First-principles data

With DFT-r2SCAN, we obtain for Pt4NiLa (Cmmm) a volume of 17.8 Å³/atom. Calculations on HfCsO2F (P4/mmm) with HSEsol yield a formation energy of -3.08 eV/atom. Calculations on Al2YGe (P4/mmm) with DFT-r2SCAN yield a density of 4.61 g/cm³, an energy above competing phases of 133 meV/atom, a cohesive energy of 4.21 eV/atom and a states at Fermi level of 0.33 per eV per atom. Calculations on Cs2NaCrP2 (Ibam) with r2SCAN+rVV10 (remark: the magnetic order is undecided) yield a largest atomic moment of 2.93 μB, a magnetisation of 0.21 T, a size of the spin polarisation at Fermi level of 100 % and a lead of parallel spins over the best other order of 1.3 meV per magnetic atom. With r2SCAN+rVV10, we obtain for PbHgEu (P63mc) (remark: the magnetic order is undecided) a net magnetic moment of 0.00 μB/atom. With r2SCAN+D4, we obtain for antimony oxysulfide (Pnma) a volume of 23.4 Å³/atom. Experiment gives Sb2OS2 (P-1) a volume of 21.36 Å³/atom (diffraction). Calculations on NiFe2Ti3Ge3 (Amm2) with DFT-r2SCAN yield a spin polarisation of a current along its best direction of 0.0 %, a largest altermagnetic splitting of 0.00 eV, a mean altermagnetic splitting of 0.000 eV and a lead of the best altermagnetic order over the best other of -29.9 meV per magnetic atom. Calculations on Pt2CdMgO6 (R3) with DFT-r2SCAN yield a net magnetic moment of 0.00 μB/atom. Calculations on FeSnF5 (I4) (transition: Néel) with r2SCAN+U fit to orders, mean field yield a mean-field Néel temperature by the fit to orders of 100 K. Calculations on cesium hexachlorotantalate (C2/c) with HSEsol yield a theoretical least direct gap of 4.08 eV, a theoretical band gap with spin-orbit coupling of 3.99 eV, a density of 3.69 g/cm³ and an energy above competing phases of -79 meV/atom. Calculations on LuNaO2 (I41/amd) (gap: HSE06, wavelength: 589, thickness: 500) with PBE with spin-orbit coupling, by independent particles and with the shift to HSE06's gap, at long wavelengths yield a long-wave refractive index by independent particles with spin-orbit coupling of 1.89 and a long-wave birefringence by independent particles with spin-orbit coupling of 0.025. Calculations on BeNa2B2O5 (C2/c) with r2SCAN+rVV10 yield a bulk modulus of 69 GPa. With r2SCAN+rVV10, we obtain for CrOCl (Pmmn) (remark: the magnetic order is undecided) a largest atomic moment of 2.44 μB, a magnetisation of 0.74 T and a lead of parallel spins over the best other order of 0.0 meV per magnetic atom. With DFT-r2SCAN, we obtain for tetragonal GaNiMn2 a density of 7.72 g/cm³, an energy above competing phases of 20 meV/atom, a cohesive energy of 3.75 eV/atom and a states at Fermi level of 0.64 per eV per atom. Calculations on NiAgCs2F6 (I4/mmm) with r2SCAN+U yield a volume of 16.4 Å³/atom. Calculations on RbAu (Pm-3m) with DFT-r2SCAN yield a density of 6.82 g/cm³ and a cohesive energy of 2.39 eV/atom. Experimentally, it has a density of 6.78 g/cm³ (CsCl type). Calculations on CsCl-type potassium fluoride with DFT-HSE06 yield a theoretical least direct gap of 8.62 eV, a density of 2.88 g/cm³ and an energy above competing phases of 96 meV/atom. As measured, KF (Fm-3m) has a band gap of 10.8 eV. As measured, KF (NaCl type, Fm-3m) has a density of 2.48 g/cm³ (293 K). Calculations on NiAl2O4 (Imma) with r2SCAN+rVV10 yield a theoretical least direct gap of 3.04 eV. With r2SCAN+D4, we obtain for copper(I) bromide (Pm-3m) a formation energy of 0.19 eV/atom. In experiments on CuBr (F-43m), the formation enthalpy is -104.6 kJ/mol (298 K). Calculations on GeReF8 (P4/mmm) with r2SCAN+rVV10 yield a largest atomic moment of 1.29 μB, a magnetisation of 0.00 T and a lead of parallel spins over the best other order of -219 meV per magnetic atom. With PBE+U, we obtain for Ni2(AsO4)F (I41/amd) a net magnetic moment of 0.00 μB/atom. With DFT-PBE, we obtain for RuNa3O4 (P2/c) a formation energy of -1.39 eV/atom. With r2SCAN+D4, we obtain for C2N2SeS2 (Pnma) a theoretical band gap of 2.38 eV. With HSEsol, we obtain for LuTlFr2Cl6 (Fm-3m) a net magnetic moment of 0.00 μB/atom. Calculations on SnCo2Fe2Ti3 (R-3m) with DFT-PBEsol yield a density of 7.83 g/cm³ and a states at Fermi level of 0.49 per eV per atom. With DFT-r2SCAN, we obtain for Rh2YO6 (P-31m) (remark: the magnetic order is undecided) a net magnetic moment of 0.00 μB/atom. With DFT-r2SCAN, we obtain for LuAlB4 (Cmmm) a shear modulus of 161.8 GPa and a Young's modulus of 377 GPa. With DFT-r2SCAN, we obtain for ZnNaP (P63/mmc) a theoretical band gap of 1.64 eV. With r2SCAN+rVV10, we obtain for MgCsAs (P4/nmm) a net magnetic moment of 0.00 μB/atom. With DFT-PBE, we obtain for yttrium(III) telluride (P-3m1) a density of 4.90 g/cm³, an energy above competing phases of 66 meV/atom and a cohesive energy of 4.51 eV/atom. With r2SCAN+U+rVV10, we obtain for VTl2Br5 (Cmcm) a volume of 32.0 Å³/atom. Calculations on Ca4SbAsO (I4mm) with r2SCAN+rVV10 yield a net magnetic moment of 0.00 μB/atom.